{"compound": "C₆H₅AgN₂O₂S", "space_group": "P2₁/c", "experimental value": "volume = 10.81 Å³/atom (293 K, diffraction)", "method": "r2SCAN+rVV10", "average volume per atom [A^3/atom]": 10.2}
{"compound": "Ti₂PdCu₃Al₂", "space_group": "P-4m2", "method": "r2SCAN", "average volume per atom [A^3/atom]": 13.8}
{"compound": "KLiHgS₂", "space_group": "I-4m2", "method": "r2SCAN", "average volume per atom [A^3/atom]": 23.4}
{"compound": "In₃Ga₂", "space_group": "C2/c", "method": "r2SCAN", "average volume per atom [A^3/atom]": 23.8}
{"compound": "RbNpS3", "space_group": "Pm-3m", "method": "r2SCAN+rVV10", "average volume per atom [A^3/atom]": 27.6}
{"compound": "Y2NiIr3P4", "space_group": "P-4m2", "method": "r2SCAN", "average volume per atom [A^3/atom]": 15.8}
{"compound": "Ag₇O₈(NO₃)", "space_group": "Fmm2", "method": "r2SCAN", "average volume per atom [A^3/atom]": 12.7}
{"compound": "CeRu₂P₂", "space_group": "I4/mmm", "method": "r2SCAN", "average volume per atom [A^3/atom]": 16.1}
{"compound": "Ba₂DyAg₅S₆", "space_group": "C2/m", "method": "r2SCAN", "average volume per atom [A^3/atom]": 23.2}
{"compound": "Sc₂TiNi₂", "space_group": "P4/mbm", "method": "r2SCAN", "average volume per atom [A^3/atom]": 16.7}
{"compound": "Ba4BiOTe", "space_group": "Cmcm", "method": "r2SCAN+rVV10", "average volume per atom [A^3/atom]": 36.2}
{"compound": "Zr₃Rh₄Cu", "space_group": "Pmmm", "method": "r2SCAN", "average volume per atom [A^3/atom]": 16.3}
{"compound": "Sc₄PBr₅", "space_group": "C2/m", "method": "r2SCAN+rVV10", "average volume per atom [A^3/atom]": 24.0}
{"compound": "WCoPt6", "space_group": "C2/m", "method": "r2SCAN", "average volume per atom [A^3/atom]": 14.9}
{"compound": "SrV₂O₆", "space_group": "C2/m", "experimental value": "SrV2O6 (Pnma): volume = 12.49 Å³/atom (diffraction)", "method": "r2SCAN", "average volume per atom [A^3/atom]": 13.1}
{"compound": "Ca2Au4Zn3In", "space_group": "P-4m2", "method": "r2SCAN", "average volume per atom [A^3/atom]": 20.8}
{"compound": "MgZr₂In₅", "space_group": "Pbam", "method": "r2SCAN", "average volume per atom [A^3/atom]": 21.8}
{"compound": "Rb2NaGaSb2", "space_group": "Ibam", "method": "r2SCAN+rVV10", "average volume per atom [A^3/atom]": 34.1}
{"compound": "Cd₃AsI₃", "space_group": "Pm", "method": "r2SCAN+rVV10", "average volume per atom [A^3/atom]": 36.6}
{"compound": "CsCuTe", "space_group": "C2/m", "method": "r2SCAN+rVV10", "average volume per atom [A^3/atom]": 34.2}
{"compound": "ScMgSn₄", "space_group": "I4/mcm", "method": "r2SCAN", "average volume per atom [A^3/atom]": 25.2}
{"compound": "Cs₂SnH₄F₁₀", "space_group": "P2₁/c", "method": "r2SCAN", "average volume per atom [A^3/atom]": 15.3}
{"compound": "monoclinic V₂O₃", "experimental value": "volume = 10.01 Å³/atom (diffraction)", "method": "r2SCAN+U", "average volume per atom [A^3/atom]": 10.1}
{"compound": "CaNi₂In", "space_group": "Pmma", "method": "r2SCAN", "average volume per atom [A^3/atom]": 17.9}
{"compound": "SrIr₃B₂", "space_group": "P6/mmm", "method": "r2SCAN", "average volume per atom [A^3/atom]": 13.7}
{"compound": "Ta₂WS₆", "space_group": "C2/m", "method": "r2SCAN+rVV10", "average volume per atom [A^3/atom]": 19.5}
{"compound": "PtZn₅", "space_group": "C2/m", "method": "r2SCAN", "average volume per atom [A^3/atom]": 14.0}
{"compound": "Na₂PbF₆", "space_group": "P-31m", "method": "r2SCAN", "average volume per atom [A^3/atom]": 14.2}
{"compound": "KAmW4O12", "space_group": "P4/mmm", "method": "r2SCAN+U", "average volume per atom [A^3/atom]": 13.0}
{"compound": "NaYbNiWO₆", "space_group": "P2₁", "experimental value": "volume = 11.19 Å³/atom (300 K, diffraction)", "method": "r2SCAN+U", "average volume per atom [A^3/atom]": 11.2}
{"compound": "Cs2NdTbTe4", "space_group": "P-3m1", "method": "r2SCAN+rVV10", "average volume per atom [A^3/atom]": 39.9}
{"compound": "Ra₂UF₈", "space_group": "C2/m", "method": "r2SCAN+U", "average volume per atom [A^3/atom]": 16.6}